HSE06@PBE gives lonsdaleite (carbon) a computed minimum direct band gap of 6.267 eV. As measured, C (diamond) has a smallest direct gap of 7.3 eV (E0' transition).
DFT-LDA gives the (111) surface of cuprite (red copper oxide) (9.9 Å film) a computed minimum direct band gap of 0.504 eV. Experiment gives bulk Cu2O (cuprite, Pn-3m) a band gap of 2.1 eV.
PBE+D3 predicts that the (001) surface of theta-Al2O3 (C2/m) (21.9 Å film) has a computed minimum direct band gap of 2.850 eV. Experiment gives bulk Al2O3 (α (sapphire), R-3c) a band gap of 8.8 eV.
AM05 gives In3P2As (No. 119) (remark: doubtful: the gap is so narrow that the bands may be crossed or inverted) a computed minimum direct band gap of 0.102 eV.
revPBE+D3(BJ) predicts that the (11-20) surface of CuPt-ordered GaAlAs2 (4.0 Å film) has a computed minimum direct band gap of 2.022 eV.
DFT (PBE) predicts that the (100) surface of Al5As2Sb3 (No. 119) (8.5 Å film) has a computed minimum direct band gap of 1.020 eV.
HSE06@PBE gives the indium aluminum nitride InAlN2 (No. 156) a computed minimum direct band gap of 2.059 eV. In experiments on Al0.5In0.5N (alloy, wurtzite, P63mc), the optical gap is 2.56 eV (film, sputtered on sapphire, degenerate n-type 10^20-10^21 cm-3, Burstein-Moss shifted).
r2SCAN meta-GGA gives the (100) surface of yttrium orthotantalate (No. 4) (5.1 Å film) a computed minimum direct band gap of 3.610 eV. Experiment gives bulk YTaO4 (C2/c) a band gap of 5.0 eV (transmittance).
HSE06@PBE predicts that the indium gallium phosphide InGa2P3 (No. 119) has a computed minimum direct band gap of 2.023 eV.
HSE06 hybrid DFT gives the (010) surface of mercury zinc telluride Hg2ZnTe3 (No. 44) (6.7 Å film) a computed minimum direct band gap of 1.740 eV.
r²SCAN+D3(BJ) gives WMoS4 (Pmmn) a computed minimum direct band gap of 1.675 eV. Experimentally, WMoS4 (alloy, P63/mmc) has a smallest direct gap of 1.92 eV (80 K, reflectance).
r2SCAN meta-GGA gives the (010) surface of In2SbAs (No. 8) (20.1 Å film) a computed minimum direct band gap of 0.652 eV. Measurements on InAs0.50Sb0.50 (alloy, zinc blende, F-43m) find a band gap of 0.11 eV (film, 5 K, magneto-infrared transmission).
HSE06 hybrid DFT predicts that Si2GeSn (P3m1) has a computed minimum direct band gap of 0.156 eV.
HSE06@PBE predicts that GeSiO4 (No. 4) has a computed minimum direct band gap of 6.318 eV.
DFT-LDA predicts that zirconium(IV) oxide (No. 29) has a computed minimum direct band gap of 3.798 eV. In experiments on ZrO2 (monoclinic, P21/c), the smallest direct gap is 5.3 eV (electron energy loss spectroscopy).
HSEsol predicts that the (001) surface of rock-salt lead monosulfide (6.0 Å film) has a computed minimum direct band gap of 2.237 eV. Measurements on bulk PbS (rocksalt, Fm-3m) find a smallest direct gap of 0.41 eV (300 K, direct).
HSE06 hybrid DFT gives the (010) surface of sodium indium cobalt oxide Na3In2CoO6 (No. 12) (4.7 Å film) a computed minimum direct band gap of 2.600 eV.
HSE06 hybrid DFT predicts that W2Se3Te (No. 11) has a computed minimum direct band gap of 1.431 eV.
HSEsol gives PbAs2Se2Te2 (No. 166) a computed minimum direct band gap of 0.489 eV.
DFT (PBEsol) gives the aluminum gallium nitride Al5GaN6 (No. 157) a computed minimum direct band gap of 3.684 eV.
HSE06@PBE gives GeSiN2O (No. 9) a computed minimum direct band gap of 5.176 eV.
DFT (PBE) predicts that the (110) surface of cubic zinc monosulfide (7.7 Å film) has a computed minimum direct band gap of 2.421 eV. In the lab, bulk ZnS (zinc blende, F-43m) shows a band gap of 3.68 eV (direct, bulk).
DFT (PBE) gives the (11-20) surface of Cd4As2S (No. 156) (8.9 Å film) a computed minimum direct band gap of 1.007 eV.
PBE+D3(BJ) predicts that a nanosheet of InGa5Se4S2 (No. 8) (2 layers) has a computed minimum direct band gap of 1.587 eV.